DFT results

In the lab, Ti3Au (Pm-3n) shows a = 5.096 Å (A15, X-ray diffraction). vdW-DF2 predicts that β-Ti3Au (Pm-3n) has a lattice constant a of 5.207 Å.
In experiments on VOCl (Pmmn), a = 3.77, b = 3.297, c = 7.907 Å (orthorhombic Pmmn, paramagnetic, 150 K, neutron powder diffraction, on the paper's own axes). rVV10 predicts that orthorhombic vanadium oxymonochloride (VOCl) (Pmmn) has a lattice constant a of 3.330 Å, a cell parameter along the b axis of 3.747 Å and a lattice constant c of 7.866 Å.
Experiment gives Tc (P63/mmc) a = 2.741, c = 4.399 Å. rev-vdW-DF2 predicts that hexagonal close-packed technetium has a lattice constant a of 2.740 Å and a lattice constant c of 4.384 Å.
HSE06+D3 predicts that Mn3O4 (I41/amd) (remark: D3 may have made this false) has an effective isotropic shear modulus μ of 52.0 GPa, a Young's modulus (isotropic average) of 140 GPa, an isotropic Poisson's ratio of 0.346, a c$_{11}$ of 289 GPa, a c$_{12}$ of 87.0 GPa and a c$_{13}$ of 113 GPa.
When Al3Na5F14 (P4/mnc) is measured, the volume is 11.63 Å³/atom (diffraction). BLYP predicts that chiolite (Al$_{3}$Na$_{5}$F$_{14}$) has a mean atomic volume of 12.5 A^3/atom.
r2SCAN gives monoclinic NbS$_{2}$Cl$_{2}$ (C2/m) a ΔH$_{f}$ of -1.24 eV per atom.
Measurements on Cu3MgO6H6Cl2 (P-3m1) find a volume of 10.88 Å³/atom (293 K, diffraction). AM05 gives haydeeite (Cu$_{3}$MgO$_{6}$H$_{6}$Cl$_{2}$) a mean atomic volume of 10.8 A^3/atom.
When Pd3Hf (P63/mmc) is measured, a = 5.593, c = 9.193 Å (D0_24). LAK predicts that D024 Pd$_{3}$Hf has a lattice constant a of 5.725 Å and a lattice constant c of 9.382 Å.
r²SCAN0 gives triclinic MnCu$_{6}$La$_{4}$S$_{10}$ (P$\bar{1}$) a ΔH$_{f}$ of -1.60 eV per atom.
an optimally tuned hybrid with spin-orbit coupling predicts that triclinic KSbSe$_{2}$ (P$\bar{1}$) (r2SCAN+rVV10 optimized structure) has a calculated E$_{g}$ of 2.41 eV.
In the lab, OsS2 (Pa-3) shows a formation enthalpy of -147 kJ/mol. LDA gives pyrite-type OsS2 (Pa-3) a ΔH$_{f}$ of -0.59 eV per atom.
PBE0 gives orthorhombic V$_{4}$Ag$_{11}$KO$_{16}$ (Pbca) (at the r²SCAN equilibrium geometry) a calculated minimum direct energy gap of 2.81 eV.